Crystal  Symmetry  lab value  Functional  Volume [Å³ per atom]
Co-Al compound Co5Al6  Immm  -  DFT (r2SCAN)  12.2
magnesium zinc iron oxide (Mg18Zn8FeO27)  C2/m  -  DFT (r2SCAN)  9.4
sulvanite Cu3NbS4  P-43m  volume 20.80 Å³/atom (294 K, diffraction)  r2SCANh  20.8
calcium carbonate (CaCO3)  P-1  volume 11.35 Å³/atom (293 K, diffraction)  DFT (r2SCAN)  12.0
Th4Pd15Tl  P4/m  -  DFT (r2SCAN)  18.1
lutetium tantalum rhenium oxide (Lu12Ta3ReO28)  C2  -  DFT (r2SCAN)  12.7
LaRuIn2  Cmcm  -  DFT (r2SCAN)  23.2
Ca7Ag16MgTe16  P-3m1  -  HSEsol  26.3
Y3GaO6  Cmc21  -  hybrid DFT (HSE06)  13.2
barium carbodiimide (BaCN2)  R-3m  -  hybrid DFT (HSE06)  20.4
VCu3Se3S  R3m  -  DFT (r2SCAN)  21.1
barium calcium molybdenum nitride (Ba3Ca3Mo2N8)  P2_12_12_1  -  DFT (r2SCAN)  18.2
calcium zinc phosphide (CaZn2P2)  P-3m1  volume 19.31 Å³/atom (diffraction)  r2SCAN+rVV10  18.8
AlB2-type Ga2Ba  -  -  r2SCAN+rVV10  28.4
barium tin tantalum oxide (Ba5SnTa36O96)  C2  -  DFT (r2SCAN)  13.1
bismuth gallium titanium oxide (Bi7GaTi16O44)  P1  -  r2SCANh  12.1
V-Ir compound VIr2  P4/mmm  -  DFT (r2SCAN)  13.8
Ca-Sc-Rh compound CaSc2Rh3  P4/mmm  -  DFT (r2SCAN)  17.5
La3SnC  Pm-3m  -  DFT (r2SCAN)  28.5
Sc4PS3  I4/mmm  -  DFT (r2SCAN)  18.0
Fe-Co compound FeCo5  P-3m1  -  revTPSS  10.8
yttrium copper selenide (Y2CuSe)  Cmcm  -  DFT (r2SCAN)  23.0
PbBiNi2O6  R3  -  r2SCAN+U  12.0
Zr3GeO8  I-42m  volume 10.91 Å³/atom (diffraction)  r2SCANh  10.9